{"compound": "AlB2-type WB2", "method": "GGA-PBEsol", "average volume per atom [A^3/atom]": 8.7, "experiment": "volume = 8.03 Å³/atom (diffraction)"}
{"compound": "MoW2Te2SSe3", "system": "two-dimensional (2D) nanosheet, biaxially strained in plane by +1.5%", "method": "GGA-PBEsol", "CBM effective mass [m0]": 0.39}